Calculated properties

Q: What does rVV10 give for a nanosheet of monoclinic Ga6 S1 Se5 in Cm (1 layer) (remark: doubtful)?
A: The ionization potential is 6.02 eV.

Q: What does HISS+SOC give for the (100) surface of SrMg2O3 in Immm (5.0 Å film)?
A: The ionization potential is 5.43 eV.

Q: What does DFT (LDA) give for a (010)-oriented surface of orthorhombic As2 Ga5 P3 in Imm2 (9.8 Å film)?
A: The ionization potential is 5.33 eV.

Task: estimate the DFT (LDA) result for a (100)-oriented film of Cd1 K2 Si1 Te4 (about 13 Å thick (on the ordered crystal's own axes)).
Answer: ionization potential 5.34 eV

Task: estimate the hybrid DFT (HSE06) result for a (110)-oriented surface of orthorhombic As1 Ga1 In1 Sb1 in P2221 (4.3 Å film).
Answer: ionization potential 5.39 eV

Q: What does rev-vdW-DF2 give for a sheet of Ge2SSe in Pmc21 (1 layer)?
A: The ionization potential is 4.79 eV.
In the lab, Ge2SSe (alloy, Pnma) shows an ionisation energy of 5.6 eV (XPS).

Task: estimate the DFT (LDA) result for the (11-20) surface of Tl2GeF6 in P-3m1 (5.8 Å film).
Answer: ionization potential 7.57 eV

Task: estimate the HISS result for a (110)-oriented surface of tetragonal Cd1 Mg1 S1 Se1 in P4/mmm (16.3 Å film) (remark: doubtful: this k-mesh is coarse for a metal).
Answer: ionization potential 5.61 eV